Simulation summary

r2SCAN+U predicts that Sr2FeO4 (C2/m) has a volume of 15.9 Å³ per atom.

r2SCAN+rVV10 predicts that Cd3AsI3 (Amm2) has an E_form of -0.49 eV/atom.

the Hubbard-I limit (on PBEsol, with multiplets scaled to measurement) gives CeNiBC (P4/nmm) a valence of the f ion in the Hubbard-I limit of 3 and an energy cost of promoting an electron from the occupied bands into the f states within Hubbard-I of 5.5 eV.

DFT-HSE06 gives CaGeI4 (C2/m) a calculated band gap of 3.03 eV.

DFT-r2SCAN predicts that TaCo2IrH (P4/mmm) has a volume of 10.7 Å³ per atom.

DFT-PBE predicts that rock-salt ZrSe (NM calculation) has a volume of 20.6 Å³ per atom.

DFT-r2SCAN gives SrLaCuO4 (I4mm) an E_form of -2.50 eV/atom.

r2SCAN+U predicts that Fr2Rb2V3F10 (I4/mmm) has a largest local moment of 2.28 Bohr magnetons, a saturation magnetic polarisation Js of 0.00 T and a min(E_non-FM) − EFM of -26 meV per magnetic atom.

DFT-HSE06 predicts that LuAgOSe (R-3m) has a calculated band gap of 1.05 eV.

DFT-r2SCAN predicts that BaLa2CoS5 (I4/mcm) has a total magnetic moment per atom of 0.00 μB/atom.

DFT-r2SCAN gives CsV3Sn3Sb2 (P3m1) an E_form of -0.23 eV/atom.

DFT-r2SCAN predicts that Ca2ScIr2 (Immm) has an E_form of -0.58 eV/atom.

DFT-r2SCAN gives WMn4B5 (I4_1/a) a volume of 9.0 Å³ per atom.

DFT-HSE06 predicts that Cs3LuAl2O6 (Fdd2) has a total magnetic moment per atom of 0.00 μB/atom.

rev-vdW-DF2 gives trigonal GeSb4Te7 a volume of 31.7 Å³ per atom.

DFT-HSE06 predicts that EuBe3Al2O7 (R3m) has a bandgap calculated with the HSE06 hybrid functional of 3.24 eV.